Calculated properties

- Zr2SSeTe2 in P3m1, no. 156, +2% uniaxial strain along [1-100]: PBE+D3(BJ) (remark: doubtful) near-Fermi-level density of states (DOS, window half-width ≈ 0.2 eV) 0.204 states/eV per atom
- CoMn in R-3m, no. 166: PBEsol (remark: doubtful) near-Fermi-level density of states (DOS, window half-width ≈ 0.2 eV) 1.697 states/eV per atom, mean magnitude of the group velocity on the Fermi surface 3.153 10⁵ m/s
- HfZrNbN3 in Imm2, no. 44: WC near-Fermi-level density of states (DOS, window half-width ≈ 0.2 eV) 0.333 states/eV per atom
- 2H-GaP, at 1.5 GPa: revTPSS calculated energy gap 1.47 eV [experimental value: GaP (wurtzite, P63mc): band gap = 2.13 eV (nanostructure, 4 K)]
- LaRu4P12 in Im-3, no. 204, +0.5% uniaxial strain along [001]: r2SCAN volume per atom 15.6 A^3/atom
- rock-salt HgS in Fm-3m, no. 225, started as R3m: rev-vdW-DF2 volume per atom 21.2 A^3/atom [experimental value: HgS (F-43m): volume = 25.05 Å³/atom (diffraction)]
- Ga4C in R-3m, +1% biaxial strain in the (0001) plane: PBE volume per atom 20.1 A^3/atom
- Ba3ZrHf2O9 in P4/mmm, no. 123: r2SCAN calculated direct band gap 4.065 eV
- PtCu5 in P2/m, no. 10: PBE volume per atom 12.7 A^3/atom
- ZnTiH6 in R-3m, no. 166, at 20 GPa: PBEsol volume per atom 5.1 A^3/atom
- Au3InSb in P2/m, no. 10, +1.5% uniaxial strain along [001]: PBEsol near-Fermi-level density of states (DOS, window half-width ≈ 0.2 eV) 0.361 states/eV per atom, longitudinal stress in uniaxial tension (+) or compression (−) 0.684 GPa
- GaTaC2 in P63mc, no. 186: PET-OMat-S (machine-learned potential) E_form 0.28 eV/atom